crystal, space group, expt., theory, result
Ba₂CN₂BrCl, "Cm, #8", -, DFT-HSE06, formation energy per atom -1.64 eV per atom
VGeAs, I4mm, -, PET-OMAD-S (machine-learned potential), formation energy per atom -0.27 eV per atom
Al₂B₃P₄As, "R3m, #160", -, PET-OMAD-S (machine-learned potential), minimum optical phonon frequency ω_min at the Γ point (imaginary modes negative) 68.12 cm^-1
SnI₂, "R3̄m, #166", "SnI2 (C2/m): optical gap = 2.57 eV (the direct exciton band, at 13 K, by polarised reflectivity, on a single crystal)", LDA (VWN), calculated band gap 1.61 eV